DFT results

compound  symmetry  case  functional  remark  formation energy from the elements [eV atom⁻¹]  measured
ordered Zr0.5Ti0.5GeSi  No. 22  -  r2SCAN  doubtful: it includes the strain energy of another functional's geometry  -0.44  -
In2ScYN4  No. 74  ordering with Imma symmetry, 62% of pairs unlike  SCAN  doubtful: it includes the strain energy of another functional's geometry  -0.97  -
MnCuRbN2  No. 115  -  WC  doubtful: it includes the strain energy of another functional's geometry  0.04  -
ReTaS2Se2  No. 156  -  TPSS  doubtful: it includes the strain energy of another functional's geometry  -0.54  -
InYN2  No. 129  -  PBE  -  -0.69  -
Ag3Zn2  R-3m  -  PBEsol  doubtful: it includes the strain energy of another functional's geometry  0.01  -
Cd2Na  No. 227  -  PBE  -  -0.11  Cd2Na (γ): formation enthalpy = -35 kJ/mol
GaBiSe2Te  No. 160  -  PBEsol  doubtful: it includes the strain energy of another functional's geometry  -0.33  -
VTiO4  No. 113  -  r2SCAN  doubtful: it includes the strain energy of another functional's geometry  -2.98  -
Rb2CuV2O7  Cc  -  PBE+U  -  -2.14  -
Sn2FeMn5  No. 38  -  SevenNet-0 (machine-learned potential)  -  0.12  -
Heusler Ru2TaAl  -  -  PBEsol  -  -0.71  -
Ni2RuCo  No. 12  -  PET-OMat-S (machine-learned potential)  -  0.13  -
Al4Sb3Bi  No. 8  -  PET-OMat-S (machine-learned potential)  -  -0.08  -
LiInO  No. 123  -  PBE  -  -1.12  -
MnAl  No. 123  -  r²SCAN+rVV10  not the ground state; doubtful: it relaxed to a cell whose proportions differ from the given one's by over 8%  -0.16  MnAl (phase not stated): formation enthalpy = -43.4 kJ/mol
MnO  No. 119  -  LDA  -  -1.38  MnO (Fm-3m): formation enthalpy = -385.2 kJ/mol, or -1.996 eV/atom (powder, tabulated thermochemical value)
ReTi2WS8  No. 156  -  rev-vdW-DF2  doubtful: it includes the strain energy of another functional's geometry  -0.99  -
D022 VNi3  I4/mmm  -  SevenNet-l3i5 (machine-learned potential)  -  -0.26  -
CuTi  No. 166  -  revTPSS  doubtful: it includes the strain energy of another functional's geometry  0.14  CuTi (P4/nmm): formation enthalpy = -22.2 kJ/mol, or -0.115 eV/atom (powder, calorimetry)
Cd2SnO4  Pbam  -  PBE+D3(BJ)  doubtful: it includes the strain energy of another functional's geometry  -1.27  -
AlGaBP3  No. 156  -  PET-MAD-S 1.6 (machine-learned potential)  -  -0.33  -
GeZr2O6  No. 21  -  SevenNet-0 (machine-learned potential)  -  -2.62  -
K3In3Bi2  P-6m2  -  r2SCAN  -  -0.16  -